[GGA-PBEsol] ordered AlP₀.₂₅As₀.₂₅Sb₀.₅ (space group No. 156): bulk modulus B = 63 GPa
[MACE-MPA-0 (machine-learned potential)] ScAu₂FeO₄ (space group No. 164) (remark: not the ground state): bulk modulus B = 130 GPa
[PET-OMat-S (machine-learned potential)] Ir₃Ni₅Ge₂Si₆ (space group No. 6): bulk modulus B = 168 GPa
[PET-OMat-S (machine-learned potential)] ordered AlP₀.₅As₀.₅ (space group No. 160): bulk modulus B = 74 GPa
[PET-MAD-S 1.6 (machine-learned potential)] B4N3P (space group Pmm2): bulk modulus B = 280 GPa
[PET-OMAD-S (machine-learned potential)] face-centered cubic elemental magnesium: bulk modulus B = 41 GPa; vs experimental value: Mg (hexagonal, P63/mmc): bulk modulus 36.9 GPa (single crystal, 0 K, Reuss value from single-crystal elastic constants)
[PET-MAD-S 1.6 (machine-learned potential)] BaSeO₃ (barium selenite) (space group No. 11): bulk modulus B = 50 GPa
[GGA-PBEsol] InSb (indium monoantimonide): bulk modulus B = 43 GPa; vs experimental value: bulk modulus 47 GPa (zincblende)
[r²SCAN] Ag (space group Fm-3m): bulk modulus B = 105 GPa; vs experimental value: bulk modulus 103.6 GPa (single crystal, from (C11+2C12)/3, ultrasonic)
[GGA-PBEsol] GeHfO₄ (space group No. 65): bulk modulus B = 228 GPa; vs experimental value: GeHfO4 (I41/a): bulk modulus 242 GPa
[PBEsol+D3(BJ)] hexagonal zinc telluride (space group No. 186): bulk modulus B = 54 GPa; vs experimental value: ZnTe (F-43m): bulk modulus 50.9 GPa
[PBE+D3] 6H-SiC (space group P63mc), started as P63mc: bulk modulus B = 219 GPa; vs experimental value: bulk modulus 230.2 GPa (6H, pressure derivative fixed at 4, XRD)
[SevenNet-0 (machine-learned potential)] LaScO₃ (lanthanum scandium oxide) (space group No. 10): bulk modulus B = 105 GPa
[MACE-MPA-0 (machine-learned potential)] zinc-blende copper monochloride (space group No. 216): bulk modulus B = 37 GPa; vs experimental value: bulk modulus 39.8 GPa (from measured elastic constants)
[GGA-PBEsol] KBiO₂ (space group No. 166), on the lattice of RbBiO2: bulk modulus B = 55 GPa
[GGA-PBEsol] NiGe (nickel monogermanide) (space group No. 221): bulk modulus B = 155 GPa
[MACE-MPA-0 (machine-learned potential)] NiCoS₂ (space group No. 164): bulk modulus B = 115 GPa
[MACE-MPA-0 (machine-learned potential)] SmNd (space group No. 194): bulk modulus B = 33 GPa
[LDA] Na (space group Im-3m): bulk modulus B = 10 GPa; vs experimental value: bulk modulus 6.967 GPa (bcc, 298 K, annealed)
[PET-OMat-S (machine-learned potential)] NbMo (space group No. 35): bulk modulus B = 208 GPa
[PET-OMAD-S (machine-learned potential)] Mg₄SnN₄ (space group No. 215): bulk modulus B = 116 GPa
[GGA-PBEsol] ordered Ba₀.₅Sr₀.₅ZrO₃ (space group No. 225): bulk modulus B = 164 GPa
[GGA-PBE] ordered Cd₀.₅Zn₀.₅Te (space group No. 156): bulk modulus B = 38 GPa
[MACE-MPA-0 (machine-learned potential)] GaTaC₂ (space group No. 160): bulk modulus B = 152 GPa